DFT results

Q: What does r²SCAN+rVV10 give for MoSi2-type U2Mo?
A: The density ρ is 16.92 g/cm3, the decomposition energy (negative if stable) is 100 meV per atom, the cohesive energy E_c is 5.91 eV atom⁻¹ and the DOS at E_F is 1.49 per eV per atom.

Q: What does DFT-HSE06 give for Bi7Ru16AsO48 (space group No. 8)?
A: The computed bandgap energy is 0.66 eV.

Task: estimate the r²SCANh result for ordered Mg2In0.875Al0.125PN4 (space group No. 8).
Answer: bandgap calculated with spin–orbit coupling (SOC) 3.28 eV, density ρ 4.26 g/cm3 and decomposition energy (negative if stable) 17 meV per atom

Task: estimate the r²SCANh result for CaMo2O4 (space group I-4m2).
Answer: computed bandgap energy 1.93 eV

Q: What does DFT-r2SCAN give for La4Ag3Ga (space group No. 38)?
A: The net magnetization is 0.00 μB per atom.

Task: estimate the DFT-r2SCAN result for Ni5RhIn3Pb3 (space group No. 25).
Answer: density ρ 10.34 g/cm3, decomposition energy (negative if stable) 55 meV per atom, cohesive energy E_c 3.79 eV atom⁻¹ and DOS at E_F 0.55 per eV per atom

Task: estimate the DFT-r2SCAN result for a (001) slab of ScPd6Sn (space group No. 123).
Answer: surface energy σ 1.67 J/m^2

Task: estimate the DFT-r2SCAN result for aluminium orthoborate (space group No. 9).
Answer: density ρ 2.50 g/cm3, decomposition energy (negative if stable) 131 meV per atom and cohesive energy E_c 6.49 eV atom⁻¹

Q: What does r²SCAN+U+rVV10 give for a (021) slab of La4PtO8 (space group No. 12)?
A: The surface energy σ is 1.16 J/m^2.

Q: What does DFT-r2SCAN give for PbMg18Hg17S36 (space group No. 5)?
A: The elastic shear modulus is 15 GPa and the modulus of elasticity in tension is 43 GPa.

Task: estimate the DFT-r2SCAN result for trihafnium tetranitride (space group No. 139).
Answer: cell volume per atom 12.6 A^3/atom
As measured, Hf3N4 (I-43d) has a volume of 10.75 Å³/atom (diffraction).

Task: estimate the r²SCAN+rVV10 result for LiGaS2 (space group I-42d).
Answer: density ρ 2.97 g/cm3, decomposition energy (negative if stable) -97 meV per atom and cohesive energy E_c 3.89 eV atom⁻¹
Measurements on LiGaS2 (Pna21) find a density of 2.94 g/cm³ (calculated X-ray density).

Q: What does DFT-r2SCAN give for ScTiAs2 (space group No. 123) (nonmagnetic calculation)?
A: The density ρ is 5.36 g/cm3, the cohesive energy E_c is 4.85 eV atom⁻¹ and the DOS at E_F is 0.545 per eV per atom.

Task: estimate the TASK result for Sc2WO6 (space group No. 136).
Answer: computed offset of the lowest direct gap above the band gap from the TASK meta-GGA 0.00 eV

Q: What does DFT-r2SCAN give for Rb2ZrTe3O12 (space group No. 166)?
A: The density ρ is 5.06 g/cm3, the decomposition energy (negative if stable) is -91 meV per atom and the cohesive energy E_c is 4.44 eV atom⁻¹.

Task: estimate the DFT-r2SCAN result for strontium cyanate (space group No. 161).
Answer: crystal elongation from the Wulff construction 1

Task: estimate the r²SCAN+rVV10 result for a neutral zinc monovacancy in BaZn2O3 (space group No. 71) (under zinc-rich conditions).
Answer: defect formation energy 4.37 eV

Task: estimate the DFT-HSE06 result for ordered Mg0.75Cd0.25S (space group No. 65).
Answer: computed bandgap energy 2.67 eV

Q: What does DFT-HSE06 give for PbFCl-type LaSeF (space group P4/nmm)?
A: The computed direct band gap is 1.99 eV.
Experimentally, it has a band gap of 2.3 eV (powder, diffuse reflectance).

Task: estimate the DFT-r2SCAN result for the (331) surface of ThAg2Cd (space group Fm-3m).
Answer: surface energy σ 1.20 J/m^2

Q: What does DFT-r2SCAN give for a (01-15) slab of Ta2NbC2 (space group No. 166)?
A: The surface energy σ is 2.16 J/m^2.

Task: estimate the DFT-r2SCAN result for TaZn2 (space group No. 194).
Answer: computed bandgap energy 0.00 eV

Q: What does DFT-r2SCAN give for Na7Sr8CaMn8H48 (space group No. 22) (remark: the magnetic order is undecided)?
A: The net magnetization is 0.21 μB per atom.

Task: estimate the DFT-r2SCAN result for CrTi15N8 (space group No. 44) (nonmagnetic calculation).
Answer: E_f -1.38 eV atom⁻¹